DFT results

* HgMgSeTe (R3m): DFT (PBEsol) (remark: without LO-TO splitting) ω_max(Γ) 248 1/cm
* C4Ti2VZr (Pmmm): vdW-DF-cx formation energy from the elements -0.84 eV atom⁻¹
* CO4Si (C2), 7.5 GPa: DFT (PBEsol) cell volume per atom 11.0 Å³/atom
* AlGaO3 (R3c): DFT (PBEsol) computed smallest valence-to-conduction band gap at the same k-point 3.992 eV; vs expt.: AlGaO3 (alloy, R-3c): band gap = 6.45 eV (film, XPS energy-loss onset)
* Mn16SrV12 (I-42m): DFT (PBE) cell volume per atom 13.0 Å³/atom
* As2B3Ga2N3 (Cm), 6 GPa: DFT (PBE) distance from boron to the furthest atom in its first coordination sphere 1.666 Å, volumetric strain -3.545 %
* O4Sr2Zr (Pbam): DFT (PBE) average electron effective mass 0.72 m_e
* CsCl-type BrCs (Pm-3m), 1 GPa: PBE+D3(BJ) (remark: doubtful) harmonic average of the effective mass of holes over crystal directions 1.045 m_e